First-principles data

[r²SCAN+rVV10] Tl2PbHgTe4 (space group C222, no. 21): mean atomic volume = 35.0 Å³/atom
[r²SCAN] Zr5VSb3 (space group P63/mcm, no. 193): mean atomic volume = 21.3 Å³/atom
[r²SCAN] Ta2Ni3Ir2Pt (space group P21/m, no. 11): mean atomic volume = 13.7 Å³/atom
[r²SCAN+rVV10] CoSnC4O4Cl3 (space group R3): mean atomic volume = 19.4 Å³/atom
[r²SCAN+rVV10] HgIBr (space group Cmc21, no. 36): mean atomic volume = 35.7 Å³/atom
[r²SCAN] SrCuF5 (space group C2/c, no. 15): mean atomic volume = 15.3 Å³/atom
[r²SCAN] B1 CrN: mean atomic volume = 8.9 Å³/atom [observed: volume = 8.92 Å³/atom (diffraction)]
[r²SCAN] Rb2Ni3S4 (space group Fmmm, no. 69): mean atomic volume = 22.3 Å³/atom
[GGA-PBE] CsFeSeO4 (space group C2, no. 5): mean atomic volume = 21.5 Å³/atom
[r²SCAN] SrRhSi3 (space group I4mm): mean atomic volume = 18.1 Å³/atom
[r²SCAN] Fe2Pd3Pt3 (space group Pmmm, no. 47): mean atomic volume = 14.5 Å³/atom
[r²SCAN] NaScO2 (space group Fd-3m, no. 227): mean atomic volume = 11.5 Å³/atom [observed: NaScO2 (R-3m): volume = 11.77 Å³/atom (diffraction)]
[r²SCAN] U3NiRu2Al3 (space group P-62m, no. 189): mean atomic volume = 18.1 Å³/atom
[r²SCAN+D4] Si3H8O(OH)2 (space group P1): mean atomic volume = 11.9 Å³/atom
[r²SCAN+rVV10] TlCoCl3 (space group P63/mmc, no. 194): mean atomic volume = 23.6 Å³/atom
[r²SCAN+rVV10] MgScTi2O6 (space group R3, no. 146): mean atomic volume = 10.5 Å³/atom